## GaFeBi2O6 [R3], (01-12) surface plane
r2SCAN+U results
specific surface energy: 0.76 J m⁻²

## Ti8Li5O16 [P1]
r²SCAN results
ratio of the two largest principal plasma energies (smaller/larger): 0.89
solar absorptance α_s (flat surface): 65 %
daylight transmittance at a film thickness of 10 nm: 73 %
−ε′/ε″ (633 nm): 0.00
reflectance at 633 nm: 30 %
reflectance contrast between polarisations at 633 nm: 46 points

## LiKTe [P4/nmm]
HSE06+D3 results
atomic volume: 27.3 Å³ per atom
expt.: volume 30.12 Å³/atom (diffraction)

## GaCsS2-mC16, (010) surface plane
r²SCAN results
ionization energy: 4.90 eV

## Ag6CaGe2 [P-3m1]
r2SCAN+rVV10, from the Fermi surface results
mean plasma energy ħω_p: 4.64 eV

## GaCuSr2 [Amm2]
r²SCAN results
atomic volume: 29.7 Å³ per atom

## CdIn2GeP4 [I-42m]
r2SCAN+rVV10 results
r2SCAN-BTE κ_l ∥ a at 300 K: 20.23 W/m-K
component of the lattice thermal conductivity tensor along b at 300 K (DFT-r2SCAN, BTE): 20.23 W/m-K
c-axis κ_lat at 300 K from first-principles Boltzmann transport (r²SCAN): 19.31 W/m-K
cutoff MFP giving half of the total lattice thermal conductivity at 300 K by the BTE with the r2SCAN meta-GGA: 350.1 nm
κ_L (avg., isotopically pure, 300 K, r2SCAN-BTE): 20.70 W/m-K
four-phonon (4ph) share of scattering among the phonons responsible for heat transport at 300 K from the Peierls–Boltzmann equation in r2SCAN: 17.6 %

## Bi2YLi3 [P-3m1]
r2SCAN+rVV10, at 300 K with vibrations results
vibrationally corrected r²SCAN volume at 300 K: 22.89 Å³ per atom

## iron cobaltite (Co2FeO4) [Imma]
r2SCAN+U results
mean free path at which the normalized cumulative κ_ph reaches 0.5 at 300 K in r²SCAN+U BTE calculations: 189.6 nm
Γ_4ph/Γ_total of heat-carrying phonons at 300 K (r2SCAN+U, BTE): 3.4 %

## Mo3Ti5 [R-3m]
r²SCAN results
remark: the magnetic order is undecided
net magnetic moment μ: 0.14 μ_B/atom

## SnZrO4 [P2/c]
r2SCAN+rVV10 results
bulk modulus B: 179 GPa

## molybdenum hemicarbide (Mo2C) [P-31m], (10-11) surface plane
r²SCAN results
E_vac − E_F: 3.69 eV
expt.: Mo2C (phase not stated): work function 4.74 eV

## ZnBaAsF [P4/nmm]
r²SCAN results
formation energy: -2.12 eV per atom

## InZn3CuS5 [P1]
HSE06 results
HSE06 lattice thermal conductivity in the a direction at 300 K from the phonon BTE: 12.50 W/m-K
κ_L along b at 300 K (BTE, HSE06): 11.18 W/m-K
lattice part of the thermal conductivity parallel to c at 300 K (Boltzmann transport theory, HSE06 hybrid DFT): 10.92 W/m-K
thermal-conductivity-weighted median phonon mean free path at 300 K from HSE06 BTE calculations: 282.6 nm
average isotopically pure lattice thermal conductivity at 300 K (BTE, HSE06): 11.62 W/m-K
HSE06 four-phonon scattering fraction for heat-carrying modes at 300 K: 15.2 %

## BaTe3O7 [P21/c]
HSE06 with spin-orbit coupling where it matters, over all directions results
electron band mass: 2.70 m_e

## disodium molybdate (Na2MoO4) [Fd-3m]
HSE06 results
formation energy: -2.07 eV per atom
expt.: formation enthalpy -1466 kJ/mol (298 K)

## Fe3Tb2Si5 [P4/mnc]
r²SCAN results
modulus of elasticity in shear: 107 GPa
E: 256 GPa

## willemite-type zinc orthogermanate, temperature: 300, mass of: Ge, mass: 220.0
Boltzmann equation in the hybrid HSE06, with Ge's mass set to 220 results
proportion of lattice thermal conductivity due to interband phonon tunnelling at 300 K (Boltzmann transport, HSE06, modified mass for one element): 6.05 %
four-phonon scattering fraction for heat-carrying phonons at 300 K (BTE, HSE06, one element's mass changed): 8.6 %
MFP above which phonons carry half of the heat at 300 K (HSE06 Boltzmann transport, mass of one element altered): 81.7 nm
lattice thermal conductivity along the a axis at 300 K from the Boltzmann transport equation using HSE06, with the mass of one element altered: 4.76 W/m-K
κ_L along b at 300 K (BTE, HSE06, one element's mass modified): 4.76 W/m-K
c-axis κ_L at 300 K (HSE06, phonon BTE, one element's mass modified): 8.87 W/m-K

## Pd2YSi [Pnma]
r²SCAN results
crystallographic density D_x: 7.81 g/cc
ΔE vs. competing phases: -12 meV atom⁻¹
cohesion energy: 5.25 eV per atom
density of states at the Fermi energy: 0.35 per eV per atom

## AlFe2Er [P63/mmc], (0001) surface plane
r²SCAN results
E_vac − E_F: 3.18 eV

## ZnCuAgGeTe4 [I-4]
r2SCAN+rVV10 results
modulus of elasticity in shear: 20 GPa
E: 54 GPa

## MAX-phase GaTi2N
r²SCAN results
crystallographic density D_x: 5.78 g/cc
ΔE vs. competing phases: -42 meV atom⁻¹
cohesion energy: 5.57 eV per atom
density of states at the Fermi energy: 0.41 per eV per atom
expt.: density 5.75 g/cm³ (hexagonal, from lattice parameters)

## PuIn2Bi [P4/mmm]
Meep, on r2SCAN results
ER of the wire-grid polarizer (WGP) at 365 nm: 27.4 dB
optical transmission through the wire-grid polarizer (WGP) at 365 nm: 69 %

## Cr4SnSe8 [F-43m]
r²SCAN results
modulus of elasticity in shear: 24 GPa
E: 62 GPa

## PtY3 [Pnma]
r²SCAN results
maximum local magnetic moment: 0.06 Bohr magnetons
net magnetization: 0.06 T
modulus of the electron spin polarization P(E_F): 15 %
energetic preference for ferromagnetism over the lowest-lying alternative ordering: 8 meV per magnetic atom

## Hf3Zr9O4 [R32], (01-15) surface
r²SCAN results
E_vac − E_F: 3.27 eV

## TlCuZrSe3 [Cmcm]
HSE06 results
theoretical lowest direct bandgap: 1.09 eV

## ZrTi3Al4 [P4/mmm]
r²SCAN results
remark: the magnetic order is undecided
maximum local magnetic moment: 0.31 Bohr magnetons
net magnetization: 0.00 T
modulus of the electron spin polarization P(E_F): 0.00 %
energetic preference for ferromagnetism over the lowest-lying alternative ordering: -1 meV per magnetic atom

## MgZn7O8 [P3m1]
r2SCAN+rVV10 results
atomic volume: 11.8 Å³ per atom

## Mg2Ge3O8 [P63mc]
r²SCAN results
formation energy: -2.17 eV per atom

## NdHfSbO6 [P312]
r²SCAN results
r2SCAN-BTE κ_l ∥ a at 300 K: 7.69 W/m-K
component of the lattice thermal conductivity tensor along b at 300 K (DFT-r2SCAN, BTE): 7.69 W/m-K
c-axis κ_lat at 300 K from first-principles Boltzmann transport (r²SCAN): 5.54 W/m-K
cutoff MFP giving half of the total lattice thermal conductivity at 300 K by the BTE with the r2SCAN meta-GGA: 38.0 nm
κ_L (avg., isotopically pure, 300 K, r2SCAN-BTE): 7.03 W/m-K
four-phonon (4ph) share of scattering among the phonons responsible for heat transport at 300 K from the Peierls–Boltzmann equation in r2SCAN: 4.0 %

## MoScSi [P-62m]
PBEsol results
crystallographic density D_x: 5.73 g/cc
ΔE vs. competing phases: 139 meV atom⁻¹
density of states at the Fermi energy: 0.87 per eV per atom